1. Sr2Si in Pnma: DFT-PBEsol (remark: without LO-TO splitting) highest Γ-point phonon frequency 231 cm⁻¹
2. NiAs-type TiAs in P63/mmc: DFT-PBEsol (remark: without LO-TO splitting) highest Γ-point phonon frequency 283 cm⁻¹
3. SrCu2Se2 in I4/mmm: DFT (LDA) (remark: without LO-TO splitting) highest Γ-point phonon frequency 195 cm⁻¹
4. Hf2CuAl in P4/mmm: DFT-PBEsol (remark: without LO-TO splitting) highest Γ-point phonon frequency 291 cm⁻¹
5. α-rhombohedral boron, (10-10) plane strained biaxially by -0.8%: DFT-PBEsol (remark: without LO-TO splitting) highest Γ-point phonon frequency 1206 cm⁻¹
6. B2 MgY in Pm-3m: DFT-PBEsol (remark: without LO-TO splitting) highest Γ-point phonon frequency 228 cm⁻¹
7. D022 vanadium trialuminide: DFT-r2SCAN (remark: without LO-TO splitting) highest Γ-point phonon frequency 401 cm⁻¹
8. ordered Cd0.5Hg0.5S0.5Se0.5 in P3m1: DFT-PBEsol (remark: without LO-TO splitting) highest Γ-point phonon frequency 250 cm⁻¹
9. ordered IrGe0.5Si0.5 in Fm-3m: SevenNet-0 (machine-learned potential) (remark: without LO-TO splitting) highest Γ-point phonon frequency 124 cm⁻¹
10. KLi2Sb in Fm-3m: DFT-PBEsol (remark: without LO-TO splitting) highest Γ-point phonon frequency 249 cm⁻¹
11. gray antimony (Sb), (0001) plane strained biaxially by +1%: SevenNet-0 (machine-learned potential) (remark: without LO-TO splitting) highest Γ-point phonon frequency 132 cm⁻¹; vs experimental value: unstrained Sb (A7 (Sb-I), R-3m): highest zone-centre phonon = 149.8 cm⁻¹ (300 K, Raman spectroscopy)
12. IrSn2 in Fm-3m: DFT-PBEsol (remark: without LO-TO splitting) highest Γ-point phonon frequency 152 cm⁻¹
13. In2GaAs3 in I-4m2: PET-OMAD-S (machine-learned potential) (remark: without LO-TO splitting) highest Γ-point phonon frequency 235 cm⁻¹
14. CsCl-type LiAg in Pm-3m: PET-MAD-S 1.6 (machine-learned potential) (remark: without LO-TO splitting) highest Γ-point phonon frequency 319 cm⁻¹
15. NaN3 (sodium azide) in R-3m: WC (remark: without LO-TO splitting) highest Γ-point phonon frequency 2190 cm⁻¹
16. SrBi2O6 in P-31m, at the lattice parameters of SrSb2O6: PET-OMat-S (machine-learned potential) (remark: without LO-TO splitting) highest Γ-point phonon frequency 613 cm⁻¹
17. D022 titanium trialuminide, (001) plane strained biaxially by -0.75%: EAM (force field) (remark: doubtful: it relaxed to a cell whose proportions differ from the given one's by over 8%; without LO-TO splitting) highest Γ-point phonon frequency 387 cm⁻¹
18. nickeline (nickel arsenide), pressure: 10 GPa: PET-MAD-S 1.6 (machine-learned potential) (remark: without LO-TO splitting) highest Γ-point phonon frequency 338 cm⁻¹
19. HfNbB2 in R-3m: DFT-PBEsol (remark: without LO-TO splitting) highest Γ-point phonon frequency 622 cm⁻¹
20. α-zirconium: EAM (force field) (remark: without LO-TO splitting) highest Γ-point phonon frequency 181 cm⁻¹
21. SrGaSnH in P3m1: DFT-PBEsol (remark: without LO-TO splitting) highest Γ-point phonon frequency 1191 cm⁻¹
22. K2WCl6 (potassium hexachlorotungstate(IV)) in Fm-3m: DFT-PBEsol (remark: without LO-TO splitting) highest Γ-point phonon frequency 357 cm⁻¹
23. Li2RhAl in F-43m, at the lattice parameters of Li2AgAl: DFT-PBEsol (remark: without LO-TO splitting) highest Γ-point phonon frequency 387 cm⁻¹
24. LiPd in P-6m2: DFT-r2SCAN (remark: without LO-TO splitting) highest Γ-point phonon frequency 396 cm⁻¹